Computed values

Q: What does r2SCAN meta-GGA give for GeSi3O8 (P3221)?
A: The strongest infrared line is 1001 cm-1, the strongest infrared line's intensity is 1800 km/mol, the total infrared intensity is 9289 km/mol and the highest polar longitudinal frequency is 1202 cm-1.

Task: estimate the HSE06 + SOC result for half-Heusler TiCoSb (F-43m).
Answer: undoped conductivity over relaxation time (900 K) 0.0040 ×10¹⁸ per Ω m s

Q: What does r2SCAN meta-GGA give for FrOs2O6 (Fd-3m)?
A: The rms displacement along one axis at 298 K (Fr) is 0.126 Å, the rms displacement along one axis at 298 K (Os) is 0.054 Å and the rms displacement along one axis at 298 K (O) is 0.086 Å.

Task: estimate the HSE06 + SOC result for electrons in Sr(OH)Cl (P63mc).
Answer: Seebeck coefficient at 300 K (doping 1e+18 per cm³) -381 μV/K, Seebeck coefficient at 300 K (doping 1e+19 per cm³) -192 μV/K and Seebeck coefficient at 300 K (doping 1e+20 per cm³) -55 μV/K

Task: estimate the r2SCAN meta-GGA result for NaGeNbO5 (P21/c) (at 600 K).
Answer: lattice thermal conductivity (a) 1.4 W/(m K), lattice thermal conductivity (b) 1.5 W/(m K) and lattice thermal conductivity (c) 1.5 W/(m K)

Task: estimate the r2SCAN meta-GGA result for YGe3 (Cmcm).
Answer: highest mode slope 3.5 cm-1/GPa, highest mode Gruneisen parameter 1.10, least Gruneisen parameter of modes from 50 cm-1 0.86 and bulk modulus 80 GPa

Q: What does DFT (PBEsol) give for LaCoPO (P4/nmm)?
A: The phonon-limited resistivity at 300 K is 28 μΩ cm.
As measured, it has a resistivity of 250 μΩ cm (polycrystal, 60% dense, 300 K, four-probe).

Task: estimate the r2SCAN meta-GGA result for Sr6ScGa(BO3)6 (R-3) (remark: without LO-TO splitting).
Answer: top optical phonon 1321 cm-1

Task: estimate the r2SCAN meta-GGA result for LaIr3 (R-3m) (remark: has imaginary modes).
Answer: most imaginary phonon frequency -7 cm-1 and highest phonon frequency 221 cm-1

Task: estimate the r²SCAN+U and HSE06 result for ScV2O6 (Cm).
Answer: electronic permittivity 4.10, ionic permittivity 11.4, refractive index 2.02, birefringence 0.111, reflectance below the gap 0.115 and electronic polarisability 14.6 Å³ per formula unit

Q: What does r2SCAN meta-GGA give for BaP3 (C2/m) (at 300 K)?
A: The median speed (heat carriers along the worst direction) is 1.8 km/s and the median lifetime (heat carriers along the worst direction) is 19 ps.

Task: estimate the r2SCAN meta-GGA result for Ca5Al6O14 (Cmc21).
Answer: electronic permittivity 2.92, ionic permittivity 6.66, refractive index 1.71, birefringence 0.006, reflectance below the gap 0.068 and electronic polarisability 29.6 Å³ per formula unit